First-principles data

Within DFT-r2SCAN, CdTe (biaxially strained by +1.5% in the (001) plane) is found to have a volume of 36 Å³ per atom. As measured, unstrained CdTe (F-43m) has a volume of 34.01 Å³/atom (diffraction).

InCu2Hf (Fm-3m) was studied in PET-OMAD-S (machine-learned potential), where its volume equals 16 Å³ per atom.

Within DFT (LDA), Rh2CaSi2 (I4/mmm) is found to have a volume of 16 Å³ per atom.

AlB2-type HfB2 (P6/mmm) was studied in DFT-PBEsol, where its volume equals 10 Å³ per atom. Measurements on it find a volume of 9.90 Å³/atom (diffraction).

Within DFT (LDA), BN (P-6m2) (biaxially strained by -4.5% in the (0001) plane) is found to have a volume of 8 Å³ per atom. As measured, unstrained BN (F-43m) has a volume of 5.91 Å³/atom (diffraction).

Ta (Im-3m) was studied in DFT-PBEsol, where its volume equals 18 Å³ per atom. Experimentally, it has a volume of 18.01 Å³/atom (diffraction).

Within PET-MAD-S 1.6 (machine-learned potential), WTaN (P3m1) is found to have a volume of 13 Å³ per atom.

NbTiHfN3 (I4mm) was studied in MACE-MPA-0 (machine-learned potential), where its volume equals 11 Å³ per atom.